First-principles data

Within PBEsol, neutral oxygen in an interstitial position in PtBaTe in P6_3/mmc (simulation box of 24 atoms) (remark: doubtful) is found to have a total magnetization of the cell of 0.329 Bohr magnetons and a highest spin magnetic moment among all atomic sites of 0.044 Bohr magnetons. Within r2SCAN, N substituting for C in V4ZnGeC2 in P-6m2 (1 in 8) is found to have an energy of substitution of -1.12 eV. Br substituting for S (next to 1 Nb and 2 Ta) in TaNb2WS8 in Pmm2 (1 in 16) was studied in r2SCAN+D3(BJ), where its cell parameter a equals 3.297 angstrom, its unit-cell edge length b equals 12.35 angstrom, its c equals 5.720 angstrom, its average bond length at the dopant site (3 nearest neighbors) equals 2.688 angstrom and its relative change in volume per atom equals 1.204 %. Within r2SCAN, cobalt replacing copper in 2H-AlCuO2 (1 in every 8 substituted) is found to have a total magnetization of the cell of 2 Bohr magnetons and a highest spin magnetic moment among all atomic sites of 1.915 Bohr magnetons. SiO2 in P6_222 was studied in PBEsol, where its volume equals 13.9 Å³/atom. Experiment gives SiO2 (P6222) a volume of 13.23 Å³/atom (diffraction). Within HSEsol, Zn substituting for Ti in Ti2Ag in I4/mmm (1 in 18) is found to have a density of electronic states g(E) within roughly 0.4 eV on either side of the Fermi level of 0.417 states/eV per atom. Within r2SCAN, a neutral Se vacancy (next to 1 Cu and 3 Mn) in CuMn4GaSe8 in I-4m2 (28-atom cell) is found to have a density of electronic states g(E) within roughly 0.4 eV on either side of the Fermi level of 0.324 states/eV per atom, a spin polarisation near the Fermi level of 93.11 %, a total magnetization of the cell of 33.95 Bohr magnetons and a highest spin magnetic moment among all atomic sites of 4.211 Bohr magnetons. Within r2SCAN, a neutral Sb vacancy in Au2GeSb in R-3m (28-atom cell) (remark: doubtful: the cell's symmetry or starting geometry may have kept it from a lower structure) is found to have a density of electronic states g(E) within roughly 0.4 eV on either side of the Fermi level of 0.490 states/eV per atom. Within r2SCAN, the In3Ir(0 1 0) surface in Pnma (8.3 Å thin film) (remark: doubtful) is found to have a density of electronic states g(E) within roughly 0.2 eV on either side of the Fermi level of 0.467 states/eV per atom. Cu3Co in P-6m2 was studied in MACE-MPA-0 (machine-learned potential), where its bulk modulus equals 144 GPa. Within optB88-vdW, Au2BrI in P4_2cm is found to have a lowest optical phonon frequency at Γ (imaginary shown as negative) of 13.55 cm⁻¹. Within r2SCAN, a sheet of Bi2Sb2Te3Se3 (remark: doubtful) is found to have a hole effective mass mh* harmonically averaged over directions of 0.315 mₑ. An ultrathin sheet of MgI2 in R-3m (3 monolayers) was studied in r2SCAN+rVV10, where its theoretical direct gap Eg,dir equals 4.522 eV. A neutral vacancy on the nickel sublattice (site 4 of 4) in ZnNi9Fe2 in P4/mmm (48-atom supercell, referenced to the pure elements) was studied in BEEF-vdW (remark: doubtful: it includes the strain energy of another functional's geometry), where its formation energy equals 1.26 eV. Within PBEsol, Ti2As in Pnma is found to have a volume of 15.5 Å³/atom. Within r2SCAN, PtCo2Mo in I-4m2 is found to have a density of electronic states g(E) within roughly 0.2 eV on either side of the Fermi level of 0.566 states/eV per atom, a ⟨vF⟩ of 3.294 10⁵ m/s, a spin polarisation near the Fermi level of 19.12 % and a highest spin magnetic moment among all atomic sites of 1.713 Bohr magnetons.